First-principles data

AM05 gives Ru (Im-3m, #229) a N(E) within ~0.2 eV of EF of 1.969 states/eV per atom.

r²SCAN gives ZrTaSiGe (Pmm2) (at 16 GPa) a N(E) within ~0.2 eV of EF of 0.381 states/eV per atom.

revPBE predicts that HfZrTi3N5 (Imm2) has a N(E) within ~0.2 eV of EF of 0.386 states/eV per atom.

GGA-PBE predicts that the Cu-Pd-Ni-Sn compound CuPdNiSn (F-43m, #216) has a N(E) within ~0.2 eV of EF of 0.496 states/eV per atom and an average Fermi velocity of 7.040 10⁵ m/s.

GGA-PBEsol gives InBPAs (Pm) (remark: doubtful) a N(E) within ~0.2 eV of EF of 0.054 states/eV per atom.

r²SCAN gives VTi3Si2Ge2 (Pmmm, #47) (under 4 GPa) a N(E) within ~0.2 eV of EF of 0.570 states/eV per atom.

In experiments on Mn3Ge (P63/mmc), the ordered moment is 2.2 μB (for Mn, give or take 0.1, at 10 K, by polarised neutron diffraction, on a single crystal). LDA (VWN) gives cubic Heusler Mn3Ge (Fm-3m) (remark: doubtful) a N(E) within ~0.2 eV of EF of 0.828 states/eV per atom, an average Fermi velocity of 1.769 10⁵ m/s, a spin polarisation near the Fermi level of 84.62 % and a largest atomic spin magnetic moment of 2.533 Bohr magnetons.

GFN1-xTB (tight binding) gives Zr2SSe3 (P3m1, #156) (remark: doubtful: it relaxed to a cell whose proportions differ from the given one's by over 8%) a N(E) within ~0.2 eV of EF of 0.304 states/eV per atom, an isotropic shear modulus μ (Hill approximation) of 12.78 GPa, an aggregate Young's modulus Y (VRH) of 35.22 GPa, an elastic modulus C11 of 104.0 GPa, an elastic modulus C12 of 46.25 GPa and an elastic modulus C13 of 20.80 GPa.

GGA-PBEsol gives the Sc-Zr-Ru-Ni compound ScZrRu3Ni3 (P-4m2, #115) (under 2.5 GPa) a N(E) within ~0.2 eV of EF of 1.007 states/eV per atom.

rev-vdW-DF2 predicts that the Y-Rh compound YRh2 (Fd-3m, #227) (remark: doubtful: the k-mesh, or the interpolation on it, may be too coarse) has a N(E) within ~0.2 eV of EF of 0.548 states/eV per atom.

GGA-PBE gives HfTiFe2H2 (Amm2) a N(E) within ~0.2 eV of EF of 0.762 states/eV per atom, a spin polarisation near the Fermi level of -12.64 % and a largest atomic spin magnetic moment of 0.253 Bohr magnetons.

PW91 gives hafnium tin selenide (HfSnSe4) (P-4m2, #115) a N(E) within ~0.2 eV of EF of 0.212 states/eV per atom.